First-principles data

Task: estimate the GAM result for YAlO3 [P3m1].
Answer: frequency of the lowest Γ-point optical mode (negative values denote imaginary frequencies) 120.9 cm⁻¹, relative permittivity εr (electronic contribution, averaged over directions) 3.631, polarization-averaged long-wavelength refractive index 1.905 and birefringence Δn (ne − no) -0.135
When YAlO3 (Pnma) is measured, the refractive index is 1.96 and the size of the birefringence is 0.017 (single crystal, at 589 nm). When YAlO3 (orthorhombic distorted perovskite (Pbnm), Pnma) is measured, the electronic permittivity is 3.677 (single crystal, along a, 300 K, spectroscopic ellipsometry).

Q: What does HSE12 give for HfZrPt2Se4Te4 [#12]?
A: The density of states N(E) averaged over approximately EF ± 0.4 eV is 0.121 states/eV per atom.

Q: What does HSE06 give for Na2SnSTe2 [#156] (lattice fixed to that of Ag2SnSTe2)?
A: The frequency of the lowest Γ-point optical mode (negative values denote imaginary frequencies) is 58.67 cm⁻¹.

Task: estimate the r2SCAN+D3(BJ) result for Al2GaP3 [R3].
Answer: calculated band gap 2.0 eV

Task: estimate the PBEsol result for TbMn2Si2 [#139] (remark: not the ground state).
Answer: total magnetic moment per atom 1.9 μB/atom
When TbMn2Si2 (I4/mmm) is measured, the saturation moment per atom is 1.12 μB (ThCr2Si2 type, powder, 4.2 K, at 20 kOe, Faraday method).

Task: estimate the r2SCAN50+SOC result for LiHTe [P21/m] (remark: doubtful: it relaxed to a cell whose proportions differ from the given one's by over 8%).
Answer: calculated band gap 4.9 eV

Task: estimate the r²SCAN result for WPtRu [#129] (remark: without LO-TO splitting).
Answer: highest optical phonon frequency at Γ 282 cm⁻¹

Q: What does PBEsol give for RuPdNi2Si8 [#123]?
A: The electrical resistivity at 300 K is 17 micro-ohm cm.

Task: estimate the r²SCAN result for Zn4RhCu [#139].
Answer: calculated band gap 0.0 eV

Q: What does r²SCAN give for BaLaAu2Sn2 [P-3m1] (+1.5% uniaxial strain along [0001], other dimensions held)?
A: The calculated band gap is 0.0 eV.

Task: estimate the r²SCAN result for Ni3AgN [#221] (-3% (001) biaxial strain).
Answer: density 9.378 g/cm³, mean nearest-neighbour distance 2.014 Å, shortest Ag–neighbor distance in the first coordination shell 2.601 Å, distance from silver to the furthest atom in its first coordination sphere 2.680 Å and strain component in the direction normal to (001) 2.852 %

Q: What does rVV10 give for Nb3VO10 [#6] (remark: doubtful: the cell and its end members may not have kept one structure)?
A: The alloy formation enthalpy from the P21/m parent compounds V2O5 and Nb2O5 is 26.47 meV per atom.

Q: What does PBEsol give for Ir2AlSi [#225] (remark: doubtful: the cell is unstable against strain in DFT)?
A: The elastic modulus C11 is 116.4 GPa, the elastic modulus C12 is 326.6 GPa and the elastic modulus C44 is 87.24 GPa.

Task: estimate the r2SCAN+D3(BJ) result for cinnabar (HgS) [P3221] (+1.6% biaxial strain in the (11-20) plane) (remark: without LO-TO splitting).
Answer: highest optical phonon frequency at Γ 346 cm⁻¹
In experiments on unstrained HgS (cinnabar, P3121), the highest zone-centre phonon is 347.6 cm⁻¹ (powder, Raman spectroscopy).

Task: estimate the r2SCAN+D3(BJ) result for ordered GeS0.5Se1.5 [#6].
Answer: E_form -0.2 eV atom⁻¹

Task: estimate the RS-DDH result for MgAl2O4 spinel.
Answer: calculated band gap 8.8 eV